Computed values

cubic CuZn3Au12 (Im-3m), ε_biax = -2.4% in the (001) plane; r²SCAN; calculated band gap 0.00 eV
ZnBi2O4 (C2/m); HISS; calculated band gap 3.32 eV
orthorhombic CoTaSc2 (Imm2), ε_biax = -1% in the (010) plane; HSEsol; calculated band gap 0.00 eV
AgBC4N4 (P-43m), +0.8% biaxial strain in the (001) plane; HSE12; calculated band gap 6.55 eV
monoclinic Al4Ga2Sb3As3 (Cm); HSE06; calculated band gap 0.85 eV
orthorhombic In6P4SbAs (C222); B3LYP; calculated band gap 0.99 eV
Ca2LaInS4 (P2/m), +2.4% biaxial strain in the (001) plane; SCAN+rVV10; calculated band gap 0.19 eV
orthorhombic Al3Ru4Ti (Cmcm); r²SCAN; calculated band gap 0.00 eV
tetragonal Ir6AgRh (P4/mmm); HSE06; calculated band gap 0.00 eV
tetragonal ordered Mg0.125Zn0.875Te (I-42m); HLE17; calculated band gap 2.00 eV
α-ThSi2-type LaSi2 (I41/amd); HSE06; calculated band gap 0.00 eV; vs measured: band gap = 0 eV (tetragonal, a metal, no gap)
monoclinic C5H10N2O5 (C2/c); evGW0@r²SCAN; calculated band gap 8.72 eV
TiIr (P4/mmm), -2.4% uniaxial strain along [001], other dimensions held; HSE12s+SOC; calculated band gap 0.00 eV; vs measured: unstrained TiIr (phase not stated): band gap = 0 eV (a metal, no gap)
monoclinic AlTeS (P21/c), constrained to the InTeS lattice; HSE06; calculated band gap 0.00 eV
RaMnTeO6 (P312); PBEsol; calculated band gap 0.97 eV
tetragonal Sn2Hg3Se5 (I4/mmm); HSE06; calculated band gap 0.00 eV
VTiTaGe3 (Imm2), at 15 GPa; r²SCAN; calculated band gap 0.00 eV
monoclinic C5FeO5 (C2/c), under 0.5 GPa pressure; HSE06+D3; calculated band gap 4.85 eV
orthorhombic barium indium oxide (Ima2), [010] axis strained uniaxially by -2%; r²SCAN; calculated band gap 1.35 eV; vs measured: Ba2In2O5 (Ima2): optical gap = 2.94 eV (at an unstated temperature, by diffuse reflectance spectroscopy, on a polycrystal)
rhombohedral Ga2Y2Sc3N7 (R3m), under 3 GPa pressure; HSE06; calculated band gap 1.35 eV
monoclinic Cu2LiNa2FrP2 (C2/m), under 1 GPa pressure; MN15-L; calculated band gap 0.62 eV
monoclinic CuNCO (Cm); DD-r²SCANH; calculated band gap 5.01 eV
orthorhombic Sn2PbBaO6 (Amm2); PBEsol0; calculated band gap 3.14 eV
orthorhombic AlGa6PSb6 (Imm2), under biaxial strain of -3% in the (001) plane, other dimensions fixed; HSE06; calculated band gap 0.95 eV
okayamalite (Ca2B2SiO7), [100] axis strained uniaxially by +1%; GW (G0W0 from PBEsol); calculated band gap 8.24 eV
monoclinic Y4N2STe2 (C2/m), [001] axis strained uniaxially by -0.8%; r²SCAN; calculated band gap 1.17 eV
tetragonal RuV5Ge2 (P-4m2); WC; calculated band gap 0.00 eV
orthorhombic silicon(IV) selenide (Ibam), under 6 GPa pressure; DSH; calculated band gap 2.28 eV; vs measured: SiSe2 (phase not stated) at ambient pressure: band gap = 2.4 eV
tetragonal Al4PdSc5 (P4/mmm), constrained to the Sc5PdGa4 lattice; r²SCAN; calculated band gap 0.00 eV
rhombohedral ordered Hg2Se0.5S0.5 (R-3m), constrained to the In4SeS lattice; HSE06; calculated band gap 0.00 eV
cubic AgRuP (F-43m); WC; calculated band gap 0.00 eV
tetragonal Mo6WNb (P4/mmm); PBEsol; calculated band gap 0.00 eV